Simulation summary

ordered Mg0.25Zn0.75O in P-4m2, +3% equibiaxial strain in (001) by r2SCAN → mean atomic volume 11.9 Å^3/atom
Ta9Sn2Pb in C2/m, -2.4% biaxial strain in the (100) plane by PBEsol → mean atomic volume 18.2 Å^3/atom
Al4Ga4TeSe7 in P3m1, [11-20] axis strained uniaxially by -1% by rVV10 → ΔE vs. the undeformed cell 0.649 meV per atom, σ (uniaxial, tension positive) -0.798 GPa
Sr2Bi2O7 in Imma by CHGNet 0.3.0 (machine-learned potential) (remark: without LO-TO splitting) → highest-frequency Γ mode without LO–TO splitting 580 cm^-1
In3Hg3As2PSe3 in Cm, +1.5% equibiaxial strain in (010) by HISS+SOC → calculated band gap 0.48 eV
HfGeSe4 in I41/a, +2.4% uniaxial strain along [100], other dimensions held by r2SCAN → frequency of the lowest Γ-point optical mode (negative values denote imaginary frequencies) 54.46 cm^-1
Sr3AsP in Pmmn by r2SCAN → mean atomic volume 32.3 Å^3/atom
Sr2NiCuSb2 in P-6m2, -2.4% biaxial strain in the (0001) plane by MACE-MPA-0 (machine-learned potential) → mean atomic volume 25.2 Å^3/atom
rhombohedral perovskite NbKO3 by vdW-DF2 → enthalpy of formation -2.94 eV/atom [experiment: NbKO3 (orthorhombic perovskite, Amm2): formation enthalpy = -1336 kJ/mol (powder, 298 K, oxide melt solution calorimetry with thermochemical cycle)]
HgSr2O2Br2 in C2/m by r2SCAN → cell parameter a 11.96 angstrom, b lattice parameter 4.047 angstrom, unit-cell parameter c 8.114 angstrom, D_calc 5.711 g/cm³, average nearest-neighbor distance 2.500 angstrom, conventional unit cell angle β 122.8 degrees
AuNa3Te2 in R-3c by PBEsol → mean atomic volume 30.6 Å^3/atom
AlCoIrZr in F-43m, -1.2% equibiaxial strain in (001) by r2SCAN (remark: without LO-TO splitting) → highest-frequency Γ mode without LO–TO splitting 297 cm^-1